Relaxed structures from a DFT study of interstitial Ta in Si2ON2 (Cmc21)

They can include metastable forms and reference structures, such as a clean host or a free molecule. Learned potentials proposed many of the starting structures, and made any amorphous part.

A periodic cell (N32O16Si32Ta, net moment 3 μB), relaxed in HSE06 with forces of up to 0.22 eV/Å left:
81
Lattice="8.8846 -5.5009 0 -8.8846 -5.5009 0 0 -5.5009 -9.712" pbc="T T T"
O 0.019 -15.343 -9.493
O -4.435 -12.639 -9.491
O 4.453 -12.548 -9.478
O -0.01 -9.847 -9.493
N -2.455 -14.425 -8.981
N 2.515 -14.412 -9.001
N -6.916 -11.656 -8.975
N -1.95 -11.671 -8.975
N 1.945 -11.659 -9.002
N 6.963 -11.672 -9.007
N -2.506 -8.926 -9.005
N 2.456 -8.91 -8.983
Si -1.56 -11.804 -7.31
Si 1.58 -11.845 -7.329
Si -5.984 -9.068 -7.326
Si -2.882 -9.085 -7.329
Si 2.832 -9.028 -7.335
Si 6.047 -9.039 -7.335
Si -1.559 -6.36 -7.335
Si 1.581 -6.285 -7.311
O 4.438 -9.417 -7.157
O 0.016 -12.14 -7.06
O -4.435 -9.498 -7.112
O 0.005 -6.62 -7.057
N -2.479 -13.064 -6.556
N 2.628 -13.011 -6.608
Ta 4.485 -11.745 -6.61
N -6.95 -10.273 -6.57
N -1.921 -10.292 -6.569
N -2.59 -7.536 -6.614
N 2.495 -7.546 -6.556
N 2.075 -10.363 -6.54
N 6.775 -10.395 -6.538
Si 1.61 -10.196 -4.86
Si -1.573 -10.126 -4.886
Si 2.868 -7.396 -4.875
Si 6.027 -7.408 -4.875
Si -1.613 -4.711 -4.861
Si 1.577 -4.615 -4.889
O 0.027 -9.859 -4.698
Si -3.199 -7.355 -4.691
Si -5.68 -7.341 -4.701
O 4.449 -7.095 -4.669
O -0.03 -4.366 -4.72
N -6.342 -8.909 -4.151
N -1.938 -11.659 -4.144
N 2.001 -11.682 -4.112
N -2.546 -8.925 -4.148
N 2.5 -8.911 -4.132
N 6.387 -8.924 -4.131
N -1.989 -6.197 -4.108
N 1.95 -6.145 -4.144
O -4.443 -7.29 -3.528
Si -2.91 -9.07 -2.465
Si 2.874 -9.069 -2.459
Si -7.3 -6.33 -2.458
Si -1.572 -6.341 -2.455
Si 1.578 -6.3 -2.471
Si 7.32 -6.31 -2.472
Si -2.866 -3.579 -2.457
Si 2.917 -3.556 -2.47
O 0.004 -12.131 -2.233
O 4.445 -9.378 -2.208
O 0.011 -6.632 -2.231
O 4.443 -4.002 -2.094
N -1.934 -10.306 -1.719
N 1.954 -10.312 -1.701
N -6.437 -7.587 -1.669
N -2.435 -7.6 -1.669
N 6.394 -7.561 -1.715
N 2.508 -7.548 -1.714
N -1.948 -4.824 -1.7
N 1.939 -4.793 -1.722
Si 1.557 -4.653 -0.061
Si 7.338 -4.66 -0.06
Si -2.854 -7.421 -0.033
Si 2.873 -7.402 -0.046
Si -7.294 -4.655 -0.036
Si -1.58 -4.668 -0.037
Si -2.856 -1.914 -0.047
Si 2.866 -1.909 -0.034

A periodic cell (N32O16Si32Ta, charge +2, net moment 1 μB), relaxed in HSE06 with forces of up to 0.15 eV/Å left:
81
Lattice="8.8846 -5.5009 0 -8.8846 -5.5009 0 0 -5.5009 -9.712" pbc="T T T"
O -0.01 -15.314 -9.584
O -0.01 -9.805 -9.464
O -4.42 -12.637 -9.446
O 4.402 -12.635 -9.445
Ta -0.007 -13.278 -8.952
N -6.917 -11.679 -8.966
N -1.828 -11.725 -8.988
N 1.807 -11.725 -8.988
N 6.897 -11.68 -8.967
N -2.521 -8.949 -8.975
N 2.501 -8.948 -8.976
N -2.281 -14.344 -8.928
N 2.261 -14.343 -8.93
Si -6.083 -9.066 -7.27
Si -2.924 -9.061 -7.303
Si 2.903 -9.06 -7.304
Si 6.062 -9.067 -7.269
Si -1.586 -6.336 -7.287
Si 1.566 -6.337 -7.286
Si -1.645 -11.795 -7.245
Si 1.625 -11.798 -7.244
O -4.506 -9.398 -7.162
O 4.485 -9.398 -7.161
O -0.01 -12.088 -7.101
O -0.01 -6.676 -7.107
N -2.515 -13.056 -6.511
N 2.497 -13.056 -6.509
N -6.988 -10.317 -6.535
N -2.011 -10.301 -6.53
N 1.992 -10.301 -6.531
N 6.968 -10.317 -6.534
N -2.539 -7.56 -6.546
N 2.519 -7.561 -6.545
Si -1.588 -10.155 -4.862
Si 1.569 -10.156 -4.863
Si -2.883 -7.409 -4.865
Si 2.864 -7.408 -4.864
Si -1.569 -4.661 -4.854
Si 1.549 -4.662 -4.855
Si -6.01 -7.41 -4.832
Si 5.991 -7.411 -4.834
O -0.009 -9.835 -4.673
O -4.446 -7.074 -4.592
O 4.427 -7.073 -4.593
O -0.01 -4.313 -4.589
N -1.939 -11.675 -4.115
N 1.92 -11.675 -4.113
N -6.387 -8.932 -4.113
N -2.52 -8.924 -4.115
N 2.5 -8.924 -4.116
N 6.366 -8.932 -4.112
N -1.928 -6.182 -4.122
N 1.908 -6.182 -4.121
Si -2.912 -9.079 -2.46
Si 2.892 -9.078 -2.46
Si -1.574 -6.335 -2.455
Si 1.554 -6.335 -2.455
Si -7.321 -6.338 -2.446
Si 7.3 -6.338 -2.447
Si -2.874 -3.585 -2.443
Si 2.854 -3.584 -2.443
O -0.01 -12.103 -2.153
O -4.468 -9.412 -2.169
O 4.447 -9.41 -2.169
O -0.01 -6.711 -2.15
N -1.998 -10.329 -1.696
N 1.978 -10.329 -1.697
N -6.398 -7.576 -1.679
N -2.529 -7.566 -1.709
N 2.508 -7.566 -1.707
N 6.378 -7.576 -1.68
N -1.936 -4.826 -1.691
N 1.916 -4.826 -1.692
Si -7.267 -4.724 -0.054
Si 7.247 -4.723 -0.054
Si -2.867 -7.412 -0.049
Si 2.849 -7.411 -0.048
Si -1.564 -4.638 -0.034
Si 1.543 -4.638 -0.035
Si -2.901 -1.94 -0.018
Si 2.883 -1.939 -0.017

A periodic cell (N32O16Si32Ta, charge +5), relaxed in DD-RSH-CAM with forces of up to 0.21 eV/Å left:
81
Lattice="8.8846 -5.5009 0 -8.8846 -5.5009 0 0 -5.5009 -9.712" pbc="T T T"
O -0.003 -15.04 -9.67
Si -2.824 -7.423 -9.71
Si 2.812 -7.427 -9.71
Ta -0.013 -13.016 -9.498
O -4.48 -12.651 -9.462
O 4.469 -12.645 -9.464
O -0.005 -10.016 -9.503
N -1.828 -11.781 -9.042
N 1.813 -11.787 -9.042
N -2.261 -14.319 -8.886
N 2.263 -14.327 -8.887
N -6.961 -11.652 -8.929
N 6.95 -11.648 -8.929
N -2.452 -8.924 -8.934
N 2.441 -8.927 -8.935
O -0.006 -12.361 -7.533
Si -1.665 -11.844 -7.258
Si 1.655 -11.847 -7.259
Si -2.873 -9.059 -7.275
Si 2.866 -9.062 -7.277
O -4.46 -9.359 -7.182
O 4.453 -9.359 -7.19
Si -6.038 -9.096 -7.215
Si 6.032 -9.093 -7.214
Si -1.567 -6.326 -7.235
Si 1.558 -6.328 -7.236
O -0.005 -6.602 -7.056
N -2.492 -13.079 -6.489
N 2.48 -13.083 -6.49
N -1.951 -10.35 -6.548
N 1.945 -10.353 -6.549
N -6.929 -10.337 -6.472
N 6.921 -10.334 -6.471
N -2.472 -7.584 -6.504
N 2.463 -7.587 -6.505
Si -1.574 -10.203 -4.846
Si 1.566 -10.205 -4.847
Si -5.974 -7.428 -4.811
Si -2.845 -7.439 -4.835
Si 2.836 -7.442 -4.835
Si 5.964 -7.426 -4.81
Si -1.562 -4.669 -4.803
Si 1.554 -4.671 -4.804
O -0.004 -9.945 -4.682
O -4.408 -7.135 -4.608
O 4.398 -7.134 -4.608
O -0.004 -4.363 -4.57
N -1.984 -11.69 -4.088
N 1.974 -11.693 -4.088
N -6.375 -8.941 -4.083
N -2.462 -8.945 -4.092
N 2.455 -8.948 -4.093
N 6.368 -8.938 -4.082
N -1.892 -6.212 -4.038
N 1.881 -6.215 -4.039
Si -2.866 -9.121 -2.453
Si 2.858 -9.123 -2.454
Si -7.325 -6.353 -2.438
Si 7.315 -6.351 -2.438
Si -1.622 -6.307 -2.379
Si 1.613 -6.311 -2.379
Si -2.903 -3.55 -2.428
Si 2.894 -3.553 -2.428
O -0.005 -12.067 -2.18
O -4.424 -9.279 -2.146
O 4.415 -9.28 -2.147
N -2.004 -10.359 -1.658
N 1.996 -10.362 -1.659
O -0.006 -6.636 -1.719
N -2.014 -4.824 -1.655
N 2.005 -4.828 -1.655
N -2.357 -7.653 -1.591
N 2.347 -7.656 -1.591
N -6.444 -7.59 -1.646
N 6.433 -7.587 -1.646
Si -2.966 -7.459 -0.018
Si 2.955 -7.462 -0.018
Si -7.248 -4.703 -0.032
Si 7.243 -4.701 -0.031
Si -1.582 -4.61 -0.033
Si 1.572 -4.614 -0.033

A periodic cell (N32O16Si32Ta, charge +4, net moment 1 μB), relaxed in DD-RSH-CAM with forces of up to 0.13 eV/Å left:
81
Lattice="8.8846 -5.5009 0 -8.8846 -5.5009 0 0 -5.5009 -9.712" pbc="T T T"
O -0.01 -15.123 -9.602
O -4.48 -12.658 -9.456
O 4.461 -12.657 -9.456
O -0.01 -9.965 -9.48
Ta -0.009 -13.086 -9.341
N -1.843 -11.761 -9.037
N 1.824 -11.761 -9.037
N -6.949 -11.648 -8.951
N 6.929 -11.648 -8.951
N -2.462 -8.923 -8.955
N 2.442 -8.923 -8.955
N -2.263 -14.308 -8.926
N 2.244 -14.308 -8.926
O -0.01 -12.278 -7.428
Si -1.671 -11.815 -7.267
Si 1.651 -11.814 -7.267
Si -6.056 -9.069 -7.253
Si 6.036 -9.069 -7.253
Si -2.89 -9.046 -7.296
Si 2.869 -9.046 -7.295
Si -1.578 -6.316 -7.262
Si 1.558 -6.316 -7.263
O -4.478 -9.338 -7.208
O 4.458 -9.338 -7.209
O -0.01 -6.59 -7.096
N -1.981 -10.328 -6.55
N 1.961 -10.329 -6.55
N -2.494 -13.065 -6.506
N 2.473 -13.065 -6.506
N -6.938 -10.318 -6.504
N 6.918 -10.318 -6.504
N -2.482 -7.571 -6.522
N 2.462 -7.57 -6.522
Si -1.586 -10.185 -4.859
Si 1.567 -10.185 -4.858
Si -5.986 -7.421 -4.827
Si -2.849 -7.424 -4.846
Si 2.829 -7.425 -4.846
Si 5.966 -7.421 -4.827
Si -1.566 -4.666 -4.831
Si 1.547 -4.665 -4.83
O -0.01 -9.928 -4.701
O -4.417 -7.127 -4.63
O 4.398 -7.128 -4.629
O -0.01 -4.345 -4.614
N -1.986 -11.679 -4.104
N 1.966 -11.679 -4.104
N -6.394 -8.931 -4.101
N -2.481 -8.937 -4.107
N 2.462 -8.936 -4.106
N 6.375 -8.931 -4.101
N -1.882 -6.202 -4.065
N 1.863 -6.203 -4.065
Si -2.909 -9.097 -2.466
Si 2.889 -9.097 -2.466
Si -7.324 -6.334 -2.45
Si -1.598 -6.333 -2.392
Si 1.579 -6.332 -2.392
Si 7.304 -6.334 -2.45
Si -2.881 -3.566 -2.442
Si 2.861 -3.566 -2.442
O -0.01 -12.044 -2.191
O -4.463 -9.348 -2.181
O 4.443 -9.349 -2.181
O -0.01 -6.713 -1.766
N -2.008 -10.333 -1.68
N 1.987 -10.333 -1.68
N -6.442 -7.582 -1.667
N -2.498 -7.6 -1.671
N 2.479 -7.599 -1.671
N 6.421 -7.582 -1.667
N -1.967 -4.824 -1.676
N 1.948 -4.824 -1.676
Si -2.959 -7.43 -0.052
Si 2.939 -7.43 -0.052
Si -7.261 -4.7 -0.049
Si 7.241 -4.7 -0.049
Si -1.577 -4.621 -0.04
Si 1.557 -4.621 -0.04
Si -2.841 -1.925 -0.015
Si 2.821 -1.925 -0.015

A periodic cell (N32O16Si32Ta, charge +3, net moment 2 μB), relaxed in DD-RSH-CAM:
81
Lattice="8.8846 -5.5009 0 -8.8846 -5.5009 0 0 -5.5009 -9.712" pbc="T T T"
O -0.01 -15.291 -9.603
O -4.439 -12.698 -9.47
O 4.419 -12.697 -9.47
O -0.01 -9.893 -9.493
Ta -0.009 -13.279 -9.025
N -1.831 -11.751 -8.987
N 1.811 -11.752 -8.987
N -6.905 -11.672 -8.95
N -2.48 -8.944 -8.961
N 2.46 -8.943 -8.96
N -2.22 -14.322 -8.917
N 2.201 -14.322 -8.916
N 6.885 -11.672 -8.95
Si -6.08 -9.059 -7.26
Si 6.06 -9.058 -7.261
Si -2.914 -9.043 -7.304
Si 2.894 -9.044 -7.303
Si -1.585 -6.325 -7.273
Si 1.565 -6.324 -7.274
O -0.01 -12.155 -7.228
Si -1.663 -11.777 -7.234
Si 1.642 -11.777 -7.234
O -4.502 -9.328 -7.214
O 4.482 -9.328 -7.214
O -0.01 -6.604 -7.122
N -2.475 -13.06 -6.502
N 2.454 -13.06 -6.503
N -6.951 -10.317 -6.52
N -2.023 -10.303 -6.522
N 2.003 -10.303 -6.522
N 6.93 -10.317 -6.521
N -2.504 -7.567 -6.531
N 2.484 -7.566 -6.532
Si -2.88 -7.417 -4.859
Si 2.861 -7.417 -4.86
Si -1.59 -10.163 -4.848
Si 1.571 -10.163 -4.848
Si -6.016 -7.422 -4.828
Si 5.997 -7.422 -4.828
Si -1.573 -4.671 -4.847
Si 1.554 -4.67 -4.846
O -0.01 -9.904 -4.712
O -4.449 -7.142 -4.64
O 4.43 -7.142 -4.641
O -0.01 -4.386 -4.621
N -1.972 -11.669 -4.099
N 1.953 -11.669 -4.1
N -6.421 -8.923 -4.097
N -2.483 -8.917 -4.1
N 2.464 -8.916 -4.099
N 6.402 -8.924 -4.097
N -1.965 -6.176 -4.102
N 1.945 -6.176 -4.102
Si -2.903 -9.073 -2.456
Si 2.882 -9.073 -2.455
Si -7.319 -6.329 -2.442
Si -1.58 -6.322 -2.449
Si 1.56 -6.321 -2.449
Si 7.299 -6.329 -2.442
Si -2.873 -3.573 -2.44
Si 2.853 -3.573 -2.44
O -0.01 -12.02 -2.177
O -4.462 -9.326 -2.198
O 4.442 -9.326 -2.198
O -0.01 -6.641 -2.144
N -2.033 -10.337 -1.676
N 2.013 -10.338 -1.676
N -6.439 -7.583 -1.666
N -2.468 -7.585 -1.674
N 2.448 -7.584 -1.674
N 6.419 -7.584 -1.666
N -1.983 -4.835 -1.673
N 1.963 -4.836 -1.672
Si -2.896 -7.42 -0.047
Si 2.876 -7.42 -0.047
Si -7.266 -4.735 -0.049
Si 7.247 -4.736 -0.049
Si -1.566 -4.645 -0.037
Si 1.546 -4.645 -0.036
Si -2.876 -1.948 -0.017
Si 2.856 -1.948 -0.018

A periodic cell (N32O16Si32Ta, charge +1, net moment 2 μB), relaxed in DD-RSH-CAM with forces of up to 0.23 eV/Å left:
81
Lattice="8.8846 -5.5009 0 -8.8846 -5.5009 0 0 -5.5009 -9.712" pbc="T T T"
Si -1.598 -10.182 -9.689
Si 1.641 -10.179 -9.69
Si -2.791 -7.432 -9.705
Si 2.835 -7.433 -9.705
O 0.023 -15.389 -9.567
O -4.469 -12.672 -9.602
O 4.514 -12.671 -9.6
O 0.021 -10.133 -9.507
N -2.46 -14.416 -8.967
N 2.505 -14.415 -8.967
N -6.901 -11.658 -8.956
N 6.947 -11.658 -8.955
N -2.046 -11.663 -8.948
N 2.089 -11.661 -8.949
N -2.448 -8.923 -8.925
N 2.494 -8.923 -8.924
Si -1.563 -11.811 -7.305
Si 1.607 -11.81 -7.307
Si -5.996 -9.061 -7.298
Si -2.856 -9.061 -7.27
Si 2.901 -9.061 -7.269
Si 6.041 -9.062 -7.298
Si -1.545 -6.31 -7.292
Si 1.591 -6.309 -7.292
O 0.022 -12.066 -7.163
O -4.427 -9.322 -7.064
O 4.472 -9.324 -7.062
O 0.023 -6.584 -7.074
N -2.434 -13.069 -6.538
N 2.479 -13.068 -6.539
N -6.887 -10.316 -6.544
N -1.954 -10.318 -6.528
N 1.999 -10.318 -6.529
N 6.932 -10.316 -6.543
N -2.437 -7.564 -6.53
N 2.483 -7.563 -6.53
Si -1.557 -10.162 -4.874
Si 1.602 -10.161 -4.874
Si -5.975 -7.419 -4.894
Si -2.839 -7.411 -4.875
Si 2.885 -7.411 -4.875
Si 6.021 -7.419 -4.893
Si -1.551 -4.665 -4.889
Si 1.597 -4.665 -4.889
O -4.41 -7.144 -4.664
O 4.456 -7.145 -4.663
O 0.023 -4.394 -4.688
O 0.023 -9.935 -4.641
N -1.999 -11.651 -4.116
N 2.045 -11.651 -4.117
N -6.379 -8.914 -4.137
N -2.441 -8.905 -4.102
N 2.486 -8.905 -4.103
N 6.426 -8.914 -4.136
N -1.952 -6.154 -4.109
N 1.998 -6.154 -4.11
Si -7.252 -6.262 -2.481
Si -1.538 -6.333 -2.462
Si 1.584 -6.333 -2.462
Si 7.297 -6.262 -2.48
Si -2.814 -3.552 -2.476
Si 2.859 -3.552 -2.477
O 0.022 -12.091 -2.355
Si -2.869 -9.038 -2.45
Si 2.915 -9.038 -2.45
O -4.455 -9.283 -2.223
O 4.501 -9.284 -2.223
O 0.023 -6.632 -2.248
N -1.982 -10.308 -1.679
N 2.028 -10.308 -1.68
N -2.458 -7.548 -1.681
N 2.504 -7.548 -1.681
N -1.866 -4.785 -1.697
N 1.912 -4.786 -1.699
N -6.56 -7.61 -1.645
N 6.603 -7.609 -1.645
Ta 0.027 -3.243 -1.613
Si -2.886 -7.428 -0.019
Si 2.93 -7.426 -0.02
Si -7.282 -4.66 -0.011
Si 7.327 -4.661 -0.011

A periodic cell (N32O16Si32Ta, net moment 1 μB), relaxed in DD-RSH-CAM with forces of up to 0.10 eV/Å left:
81
Lattice="8.8846 -5.5009 0 -8.8846 -5.5009 0 0 -5.5009 -9.712" pbc="T T T"
O 0.005 -15.402 -9.526
O -4.437 -12.687 -9.514
O 4.449 -12.64 -9.497
O 0.008 -9.902 -9.525
N -2.457 -14.431 -8.959
N 2.479 -14.433 -9.019
N -6.901 -11.668 -8.964
N -1.972 -11.67 -8.967
N 1.972 -11.663 -9.016
N 6.927 -11.664 -9.021
N -2.469 -8.933 -9.022
N 2.468 -8.929 -8.959
Si 1.579 -11.862 -7.357
Si -6.002 -9.071 -7.356
Si -2.872 -9.072 -7.359
Si -1.567 -6.362 -7.362
Si -1.568 -11.797 -7.31
Si 2.84 -9.06 -7.312
Si 6.056 -9.06 -7.312
Si 1.579 -6.297 -7.308
O -4.437 -9.386 -7.164
O 0.012 -12.08 -7.099
O 4.448 -9.476 -7.061
O -0.001 -6.579 -7.1
N 2.599 -13.034 -6.671
N -2.588 -7.534 -6.683
N -2.457 -13.079 -6.551
N -6.899 -10.3 -6.566
N -1.974 -10.299 -6.566
Ta 4.453 -11.713 -6.514
N 2.113 -10.412 -6.521
N 6.779 -10.415 -6.521
N 2.469 -7.578 -6.549
Si 1.575 -10.207 -4.856
Si -1.609 -10.108 -4.892
Si 2.863 -7.418 -4.873
Si 6.033 -7.419 -4.875
Si -1.567 -4.708 -4.856
Si 1.617 -4.611 -4.893
O -0.003 -9.887 -4.758
O 0.012 -4.392 -4.76
O 4.448 -7.186 -4.705
Si -5.706 -7.263 -4.643
Si -3.177 -7.26 -4.636
N 1.94 -11.67 -4.071
N -1.986 -11.637 -4.136
N -6.339 -8.88 -4.143
N -2.54 -8.878 -4.142
N 2.453 -8.917 -4.123
N 6.442 -8.918 -4.123
N -1.933 -6.17 -4.068
N 1.997 -6.137 -4.134
O -4.442 -7.245 -3.521
Si 2.872 -9.077 -2.461
Si -2.907 -9.039 -2.464
Si 1.606 -6.293 -2.468
Si 7.29 -6.293 -2.47
Si -2.86 -3.577 -2.461
Si 2.917 -3.537 -2.466
Si -7.338 -6.327 -2.426
Si -1.535 -6.327 -2.426
O 4.448 -9.35 -2.268
O -0.031 -12.077 -2.22
O 0.042 -6.577 -2.219
O -4.438 -9.423 -2.11
N -1.972 -10.297 -1.716
N 1.97 -10.322 -1.691
N -2.4 -7.592 -1.65
N 2.503 -7.561 -1.716
N 6.394 -7.561 -1.718
N -1.958 -4.821 -1.69
N 1.984 -4.796 -1.715
N -6.475 -7.592 -1.649
Si 2.871 -7.429 -0.051
Si 1.576 -4.666 -0.063
Si 7.321 -4.666 -0.065
Si -2.859 -1.929 -0.054
Si -2.855 -7.429 -0.024
Si -7.308 -4.679 -0.04
Si -1.564 -4.68 -0.039
Si 2.866 -1.926 -0.023

A periodic cell (N32O16Si32Ta, charge -1), relaxed in DD-RSH-CAM with forces of up to 0.21 eV/Å left:
81
Lattice="8.8846 -5.5009 0 -8.8846 -5.5009 0 0 -5.5009 -9.712" pbc="T T T"
O -0.052 -15.425 -9.6
O 0.035 -9.936 -9.633
Si -5.649 -12.743 -9.458
O 4.446 -12.747 -9.523
Si -3.238 -12.768 -9.418
N -2.562 -14.416 -8.965
N 2.414 -14.442 -8.988
N 2.014 -11.658 -8.993
N 6.878 -11.684 -8.994
N -2.424 -8.97 -8.986
N 2.548 -8.887 -8.978
N -6.965 -11.684 -8.925
N -1.908 -11.715 -8.91
O -4.452 -12.719 -8.247
Si -1.517 -11.872 -7.282
Si 1.621 -11.813 -7.328
Si -6.021 -9.105 -7.336
Si -2.861 -9.129 -7.333
Si 5.974 -9.08 -7.305
Si 2.918 -9.047 -7.318
Si -1.608 -6.335 -7.331
Si 1.532 -6.348 -7.293
O -4.443 -9.388 -7.153
O 0.061 -12.113 -7.061
O -0.045 -6.61 -7.075
O 4.441 -9.454 -6.924
N 2.523 -13.083 -6.58
N -1.963 -10.371 -6.554
N -6.925 -10.342 -6.558
N 1.979 -10.314 -6.578
N 6.903 -10.345 -6.571
N -2.5 -7.609 -6.581
N -2.373 -13.142 -6.497
N 2.386 -7.612 -6.501
Si -1.58 -10.233 -4.909
Si 1.564 -10.182 -4.931
Si -2.852 -7.465 -4.912
Si 2.864 -7.46 -4.886
Si 6.028 -7.484 -4.883
Si -6.013 -7.439 -4.91
Si -1.558 -4.702 -4.928
Si 1.586 -4.704 -4.909
O -0.011 -9.936 -4.684
O 4.448 -7.235 -4.679
O 0.013 -4.426 -4.682
O -4.43 -7.139 -4.623
N 1.951 -11.678 -4.181
N -6.391 -8.96 -4.191
N -2.5 -8.996 -4.202
N -1.92 -6.208 -4.189
N -2.002 -11.71 -4.117
N 6.425 -8.98 -4.105
N 2.446 -8.947 -4.109
N 2.025 -6.176 -4.118
Si -2.813 -9.084 -2.522
Si 2.843 -9.109 -2.457
Si -1.495 -6.374 -2.528
Si 7.256 -6.352 -2.456
Si -7.372 -6.346 -2.52
Si 1.649 -6.313 -2.458
Si -2.868 -3.638 -2.455
Si 2.832 -3.545 -2.513
O -0.053 -12.098 -2.278
O -4.433 -9.092 -2.305
O 0.074 -6.548 -2.278
O 4.427 -9.498 -2.243
N -6.441 -7.558 -1.863
N -2.382 -7.614 -1.885
N -2.061 -10.371 -1.699
N 1.973 -10.379 -1.703
N 2.508 -7.598 -1.701
N 6.388 -7.635 -1.7
Ta -4.388 -6.741 -1.7
N -2.043 -4.939 -1.692
N 2.068 -4.83 -1.701
Si 2.861 -7.454 -0.022
Si -1.552 -4.767 -0.02
Si -7.351 -4.735 -0.021
Si 1.648 -4.619 -0.031
Si 7.228 -4.638 -0.026
Si -2.858 -1.977 -0.021

A periodic cell (N32O16Si32Ta, charge -2, net moment 1 μB), relaxed in DD-RSH-CAM:
81
Lattice="8.8846 -5.5009 0 -8.8846 -5.5009 0 0 -5.5009 -9.712" pbc="T T T"
Si 3.183 -13.012 -9.652
Si 1.645 -10.253 -9.66
Si -7.328 -10.177 -9.671
Si 2.854 -7.444 -9.674
O -0.025 -15.432 -9.636
O -4.439 -12.756 -9.512
O 0.048 -9.972 -9.472
Si -4.521 -9.5 -9.228
N -2.503 -8.858 -9.114
N -2.434 -14.404 -8.958
N -1.961 -11.653 -8.974
N 6.996 -11.656 -8.966
N -6.949 -11.708 -8.919
N 2.126 -11.713 -8.916
N 2.467 -8.938 -8.906
N 2.18 -14.398 -8.774
Si 1.646 -11.859 -7.297
Si -1.487 -11.842 -7.322
Si 2.892 -9.086 -7.258
Si 6.059 -9.052 -7.296
Si 1.539 -6.353 -7.252
Si -1.557 -6.288 -7.3
O 0.07 -12.174 -7.171
Si -6.049 -9.114 -7.165
O 4.483 -9.331 -7.064
Ta -3.245 -9.169 -7.087
O -0.021 -6.702 -7.05
N -2.43 -13.059 -6.55
N -1.798 -10.41 -6.487
N 2.009 -10.347 -6.493
N 7.007 -10.265 -6.542
N 2.482 -7.59 -6.493
N -2.533 -7.395 -6.491
N 1.827 -4.868 -6.485
N 2.469 -13.07 -6.448
O -4.811 -9.443 -6.087
Si 6.075 -7.418 -4.884
Si -1.523 -4.675 -4.865
Si -1.483 -10.191 -4.844
Si 1.642 -10.199 -4.824
Si -5.986 -7.469 -4.809
Si -2.857 -7.377 -4.833
Si 2.909 -7.448 -4.833
Si 1.596 -4.721 -4.805
O 4.495 -7.191 -4.68
O 0.072 -9.918 -4.575
O 0.03 -4.477 -4.552
O -4.425 -7.155 -4.513
N -1.941 -11.664 -4.101
N -2.403 -8.906 -4.123
N 2.495 -8.928 -4.066
N 6.524 -8.892 -4.129
N -1.949 -6.147 -4.072
N 2.031 -11.681 -4.047
N -6.486 -8.92 -4.02
N 2.057 -6.194 -4.034
O 4.532 -9.393 -2.47
Si -2.857 -9.047 -2.462
Si -2.786 -3.56 -2.474
Si 2.95 -9.086 -2.396
Si 1.667 -6.372 -2.363
Si -7.272 -6.304 -2.394
Si -1.501 -6.311 -2.428
Si 7.332 -6.298 -2.449
Si 2.856 -3.574 -2.391
O -4.433 -9.283 -2.266
O 0.024 -12.033 -2.226
O 0.067 -6.626 -2.218
N -2.006 -10.317 -1.692
N -2.432 -7.56 -1.679
N 6.46 -7.557 -1.73
N -1.881 -4.806 -1.7
N 2.041 -10.331 -1.622
N -6.44 -7.591 -1.617
N 2.569 -7.613 -1.617
N 2.027 -4.856 -1.618
Si 6.011 -7.31 -0.073
Si -2.854 -7.413 -0.015
O 4.576 -6.563 -0.037
Si 7.298 -4.669 -0.033
Si -1.544 -4.639 -0.021

A periodic cell (N32O16Si32Ta, charge -3), relaxed in DD-RSH-CAM with forces of up to 0.19 eV/Å left:
81
Lattice="8.8846 -5.5009 0 -8.8846 -5.5009 0 0 -5.5009 -9.712" pbc="T T T"
O -0.002 -15.222 -9.581
O -4.499 -12.632 -9.531
O 4.487 -12.624 -9.533
O -0.007 -10.001 -9.525
N -2.528 -14.405 -9.008
N 2.527 -14.412 -9.019
N -7.028 -11.662 -9.04
N 7.011 -11.649 -9.026
N -2.423 -8.887 -8.956
N 2.414 -8.896 -8.958
N -2.035 -11.663 -8.945
N 2.016 -11.673 -8.946
O -0.006 -7.407 -7.534
Si -1.609 -11.828 -7.298
Si 1.588 -11.837 -7.3
Si -5.954 -9.136 -7.345
Si 5.944 -9.126 -7.335
Si -2.782 -8.984 -7.282
Si 2.772 -8.995 -7.283
Si -1.253 -6.313 -7.325
Si 1.252 -6.325 -7.337
O -0.011 -12.155 -7.138
O 4.356 -9.258 -7.116
O -4.366 -9.25 -7.118
N -6.806 -10.393 -6.697
N 6.8 -10.376 -6.662
Ta 0.007 -4.05 -6.651
N -2.435 -13.126 -6.54
N 2.402 -13.145 -6.541
N -1.961 -10.324 -6.536
N 1.949 -10.334 -6.538
N -2.376 -7.518 -6.531
N 2.363 -7.529 -6.534
Si -1.593 -10.162 -4.866
Si 1.58 -10.167 -4.868
Si -6.026 -7.486 -4.868
Si 6 -7.472 -4.866
Si -2.824 -7.336 -4.905
Si 2.802 -7.335 -4.906
O -0.006 -9.942 -4.651
O -4.441 -7.167 -4.736
O 4.417 -7.15 -4.728
Si -1.236 -4.558 -4.693
Si 1.192 -4.56 -4.665
N -2.019 -11.66 -4.118
N 2.001 -11.669 -4.121
N -6.423 -8.924 -4.055
N -2.457 -8.879 -4.121
N 2.446 -8.883 -4.125
N 6.397 -8.915 -4.061
N -1.951 -6.124 -4.086
N 1.92 -6.13 -4.084
O -0.024 -4.521 -3.463
Si -2.858 -9.017 -2.46
Si 2.847 -9.021 -2.464
Si -7.307 -6.306 -2.46
Si 7.293 -6.3 -2.458
Si -1.537 -6.265 -2.445
Si 1.522 -6.276 -2.441
Si -2.883 -3.551 -2.43
Si 2.87 -3.558 -2.428
O -0.007 -12.046 -2.282
O -4.427 -9.299 -2.216
O 4.415 -9.296 -2.216
O -0.009 -6.687 -2.067
N -1.971 -10.289 -1.71
N 1.962 -10.295 -1.716
N -6.436 -7.56 -1.678
N 6.424 -7.553 -1.675
N -2.486 -7.527 -1.689
N 2.473 -7.533 -1.69
N -2.053 -4.824 -1.625
N 2.037 -4.831 -1.626
Si -2.922 -7.405 -0.038
Si 2.912 -7.409 -0.041
Si -1.597 -4.674 0
Si 1.582 -4.681 0
Si -7.316 -4.65 -0.04
Si 7.31 -4.644 -0.035
Si -2.802 -1.88 -0.002
Si 2.791 -1.89 -0.006
